Simulation summary

With PET-OMat-S (machine-learned potential), we obtain for tetragonal MgO (magnesium monoxide) (space group P4₂/mnm) a volume of 12.8 Å³ per atom. Measurements on MgO (Fm-3m) find a volume of 9.34 Å³/atom (diffraction).
Calculations on trigonal In₂CS (space group P3m1) with revTPSS yield a volume of 21.1 Å³ per atom.
With DFT (LDA), we obtain for a sheet of W2SSe3 (remark: doubtful) an electron affinity of 3.66 eV.
With DFT-HSE06, we obtain for zinc-blende FeO (space group F-43m) (remark: not the ground state) a calculated band gap of 0.00 eV.
With DFT-PBEsol, we obtain for trigonal Hf₂Si₃C₅ (space group P3m1) (+3% biaxial strain in the (11-20) plane, other dimensions held) (remark: doubtful) a static dielectric constant of 16.6.
With PET-OMat-S (machine-learned potential), we obtain for rhombohedral PtCu₂Al (space group R3m) a formation energy of -0.41 eV per atom.
Calculations on hexagonal TaP (tantalum monophosphide) (space group P6̄m2) (on the lattice of MoP) with optB88-vdW yield a bulk modulus of 278 GPa. In experiments on unstrained TaP (I41md), the bulk modulus is 225 GPa (synchrotron XRD in a diamond anvil cell).
With DFT-PBE, we obtain for orthorhombic PtNi₅ (space group Pmmm) (-1% uniaxial strain along [001]) a lattice constant a of 2.601 Å, a lattice constant b of 3.559 Å, a lattice constant c of 7.625 Å, a density of 11.49 g/cm³, a mean distance to the nearest neighbour of 2.457 Å and a shortest distance from Pt to its first shell of neighbours of 2.599 Å.
With SevenNet-0+D3(BJ) (machine-learned potential), we obtain for monoclinic BiSb₃SeTe₅ (space group Cm) a volume of 31.1 Å³ per atom.
Calculations on Ga3NPAs (space group P3m1) with RPBE yield a volume of 19.6 Å³ per atom.
Calculations on tetragonal LiMnAs (space group P4/nmm) (-1% uniaxial strain along [110]) with DFT-PBEsol yield a volume of 14.2 Å³ per atom.
With PET-OMat-S+D3(BJ) (machine-learned potential), we obtain for trigonal YF₃ (yttrium(III) fluoride) (space group P3̄m1) a volume of 14.7 Å³ per atom. When YF3 (Pnma) is measured, the volume is 11.96 Å³/atom (diffraction).
With SCC-DFTB (tight binding), we obtain for R8 elemental silicon (space group R3̄) (-1% uniaxial strain along [0001]) an energy relative to the unstrained cell of 0.738 meV/atom and a uniaxial stress, positive in tension of -1.346 GPa.
With PET-OMat-S (machine-learned potential), we obtain for orthorhombic Te₂MoO₉ (space group Cmmm) a lowest optical phonon at the zone centre (negative if imaginary) of -334.6 cm⁻¹.
With PET-OMat-S+D3(BJ) (machine-learned potential), we obtain for hexagonal MgI₂ (magnesium diiodide) (space group P6₃mc) a volume of 33.5 Å³ per atom. In the lab, MgI2 (P-3m1) shows a volume of 34.18 Å³/atom (150 K, diffraction).
With AM05, we obtain for BaSr2S3 (space group P-3m1) (remark: doubtful: it includes the strain energy of another functional's geometry) a formation energy of -2.05 eV per atom.